First-principles data

Task: estimate the DFT-HSE06 result for Be1 Ge1 S3 (P2₁).
Answer: calculated direct band gap 3.25 eV

Q: What does HSEsol give for Ag1 Br6 Cs2 In1 (I4̄2m)?
A: The calculated direct band gap is 3.76 eV, the calculated density is 3.77 g/cm^3 and the formation energy with respect to competing phases is 76 meV per atom.
In experiments on Ag1 Br6 Cs2 In1 (Fm-3m), the optical gap is 2.36 eV (powder, diffuse reflectance).

Task: estimate the DFT-PBE result for O9 P4 (R3).
Answer: calculated direct band gap 5.40 eV

Q: What does DFT-HSE06 give for Cu3 Nb1 S4 (Fmm2)?
A: The calculated direct band gap is 2.69 eV.